{"formula": "InS", "case": "2D sheet, uniaxial strain ε_yy = +1.5%, y in-plane and ⊥ shortest lattice vector", "xc": "HSE06@PBE", "calculated lowest direct bandgap [eV]": 2.386}
{"formula": "Ta₂NbN₃", "sg": "P6̄2m, no. 189", "xc": "PBE+rVV10L", "calculated energy band gap [eV]": 0.00}
{"formula": "MnNiPI", "sg": "P3m1, no. 156", "xc": "PET-OMat-S (machine-learned potential)", "cell volume per atom [Å3/atom]": 18.6}
{"formula": "LiCd", "sg": "Pm3̄m, no. 221", "case": "1 GPa", "xc": "r2SCAN", "bulk modulus K [GPa]": 38}
{"formula": "AuAlF4", "sg": "Cmmm", "xc": "PBE+D3(BJ)", "cell volume per atom [Å3/atom]": 14.4}
{"formula": "Y₂MgP₂Br₂", "sg": "R3m, no. 160", "xc": "PET-OMat-S (machine-learned potential)", "remark": "without LO-TO splitting", "maximum zone-center phonon frequency (no LO-TO splitting) [cm-1]": 373}
{"formula": "Pb3HfZr2O9", "sg": "P3m1", "case": "+3% biaxial strain in the (0001) plane", "xc": "LAK", "calculated lowest direct bandgap [eV]": 3.524}
{"formula": "SrHfO3", "sg": "P4/mbm", "xc": "r2SCAN", "cell volume per atom [Å3/atom]": 13.6}
{"formula": "W2MoC2Si", "sg": "Amm2", "xc": "vdW-DF-cx", "calculated energy band gap [eV]": 0.00}
{"formula": "Ag2AsO3F", "sg": "C2/c", "case": "-4.5% uniaxial strain along [100], other dimensions held", "xc": "PBEsol", "average nearest-neighbour interatomic distance [Å]": 1.877, "distance from silver to the closest atom in its first coordination shell [Å]": 2.282, "longest Ag–neighbour distance in the first coordination sphere [Å]": 2.682}
{"formula": "FeCoNi", "sg": "P3m1, no. 156", "case": "uniaxial strain ε = +1.5% along [0001]", "measured": "unstrained Fe0.333Co0.333Ni0.333 (alloy, Fm-3m): saturation moment per atom = 1.702 μB (5 K, SQUID magnetometry)", "xc": "PBEsol", "magnetic moment [μ_B/atom]": 1.56}
{"formula": "Zn₂SSe", "sg": "P3m1, no. 156", "case": "(0001) biaxial strain, ε = +2%", "xc": "rVV10", "strain energy [meV per atom]": 6.895, "mean in-plane stress (negative in compression) [GPa]": 2.505}
{"formula": "rock salt GeSe", "xc": "PBEsol", "G_VRH [GPa]": 49.55, "Hill Young's modulus E_H [GPa]": 119.1, "C11 [GPa]": 187.9, "C12 [GPa]": 5.91, "C44 [GPa]": 32.19, "Poisson's ratio (Hill)": 0.202}
{"formula": "YSc2InN4", "sg": "R3m", "case": "-3.6% biaxial strain in the (0001) plane, other dimensions held", "xc": "MACE-MPA-0+D3(BJ) (machine-learned potential)", "strain energy [meV per atom]": 52.18, "mean in-plane stress (negative in compression) [GPa]": -20.55}
{"formula": "Co₃Pd", "sg": "C2/m, no. 12", "case": "(001) biaxial strain, ε = -0.75%", "xc": "PBEsol", "calculated energy band gap [eV]": 0.00}
{"formula": "B4 MgSe", "case": "under +1.8% shear between [0001] and [112̄0]", "xc": "LDA", "directional harmonic mean hole mass ⟨1/m_h*⟩⁻¹ [m_0]": 0.451}